Computed values

Bi₂CaO₆ in #162 was studied in DD-r2SCANH with spin-orbit coupling, where its calculated band gap equals 3.54 eV.
Within DFT-HSE06, In2Mo3O12 in Pbcn is found to have a calculated band gap of 5.63 eV.
CN₄SiZr₄ in #156 was studied in DFT-r2SCAN, where its calculated band gap equals 0.00 eV.
N₄SiSnSr₂ in #4 was studied in HSEsol, where its calculated band gap equals 3.70 eV.
La₃NSb₃ in #12 was studied in r2SCAN+rVV10, where its calculated band gap equals 0.00 eV.
Within DFT-HSE06, lutetium hafnate in #8 is found to have a calculated band gap of 5.39 eV.
HgO₃V in #2 was studied in r2SCAN+rVV10, where its calculated band gap equals 2.31 eV.
Co₂FePd₃ in #65 was studied in DFT-r2SCAN, where its calculated band gap equals 0.00 eV.
monoclinic thallium indium disulfide was studied in DFT-HSE06, where its calculated band gap equals 2.44 eV. When it is measured, the band gap is 2.23 eV (monoclinic layered, 300 K, optical measurements).
AuSc31Se32S16 in C2/m was studied in r2SCANh, where its calculated band gap equals 1.64 eV.
Within DFT-HSE06, B₁₂BeH₁₂ in #148 is found to have a calculated band gap of 6.74 eV.
CuGaW2O8 in C2/c was studied in DD-r2SCANH with spin-orbit coupling, where its calculated band gap equals 2.07 eV.